We ran PET-OMat-S (machine-learned potential) on Co4Sb4TeSe3 (space group R3) and found that its bulk modulus K is 105 GPa.

We ran r2SCAN on scheelite-type barium tungstate and found that its bulk modulus K is 63 GPa. In the lab, BaWO4 (I41/a) shows a bulk modulus of 52 GPa (scheelite, 300 K, powder x-ray diffraction under pressure).

When Ag2InO4 (space group I41/a) is calculated with SevenNet-0 (machine-learned potential), the bulk modulus K is 119 GPa.

When ordered BeMg₀.₅Hg₀.₅Se₂ (space group I-4, tetragonal) is calculated with PBEsol, the bulk modulus K is 63 GPa.

We ran HSE06 on Hf₄IrAu (space group P4/mmm, tetragonal) and found that its bulk modulus K is 152 GPa.

When CuAgAl₂C₂O₂Cl₈ (space group P1, triclinic) is calculated with HSE06+D3(BJ), the bulk modulus K is 10 GPa.

We ran PET-MAD-S 1.6 (machine-learned potential) on TiVSi₂C₄ (space group Pm, monoclinic) and found that its bulk modulus K is 201 GPa.

When Ga₂AlNAs₂ (space group I-4m2, tetragonal) is calculated with PET-OMat-S (machine-learned potential), the bulk modulus K is 82 GPa.

When LiGeP (space group P3m1, trigonal) is calculated with LDA, the bulk modulus K is 43 GPa.

When YCo2Zn (space group R3m) is calculated with PET-OMat-S (machine-learned potential), the bulk modulus K is 88 GPa.

When Lu4S4TeSe (space group C2/m) is calculated with PET-MAD-S 1.6 (machine-learned potential), the bulk modulus K is 53 GPa.

We ran HSE06 on MgZrAuAg (space group F-43m, cubic) and found that its bulk modulus K is 111 GPa.

When BeScAlSe₄ (space group I-4, tetragonal) is calculated with PBEsol, the bulk modulus K is 40 GPa.

We ran r2SCAN on HfPdSi (space group Pnma) and found that its bulk modulus K is 183 GPa.

We ran PBEsol on LiYAl₄ (space group P-3m1, trigonal) and found that its bulk modulus K is 65 GPa.

When Pb6CdSe7 (space group I4/mmm) is calculated with PET-OMAD-S (machine-learned potential), the bulk modulus K is 48 GPa.

When WRh₂Cu (space group Pmmm, orthorhombic) is calculated with PBEsol, the bulk modulus K is 276 GPa.

We ran PBEsol on VOsSb (space group F-43m, cubic) and found that its bulk modulus K is 195 GPa.

We ran PBEsol on CaPtSe₆ (space group P-1, triclinic) and found that its bulk modulus K is 24 GPa.

When ZrTiRh (space group P4/nmm) is calculated with HSE06, the bulk modulus K is 162 GPa.

When BeMgSn₂P₄ (space group I-42m, tetragonal) is calculated with PBEsol, the bulk modulus K is 70 GPa.

We ran AM05 on AgZnGe (space group F-43m) and found that its bulk modulus K is 81 GPa.

When ordered In₀.₅Al₀.₅Te (space group I4/mcm, tetragonal) is calculated with PBEsol, the bulk modulus K is 29 GPa.

When Na₂CdSnTe₄ (space group I-4, tetragonal) is calculated with MACE-MPA-0 (machine-learned potential), the bulk modulus K is 17 GPa.